9R Li (R-3m, rhombohedral) by vdW-DF -> average volume per atom 20.1 Å³ per atom [lab value: volume 21.06 Å³/atom (20 K, diffraction)]
orthorhombic In$_{2}$PdZr (Cmcm, orthorhombic) by r2SCAN+SOC -> average volume per atom 20.3 Å³ per atom
monoclinic AlW$_{5}$ (C2/m, monoclinic) by HISS -> average volume per atom 15.5 Å³ per atom
monoclinic SnRuLa (C2/m, monoclinic) by DFT (PBEsol) -> average volume per atom 23.2 Å³ per atom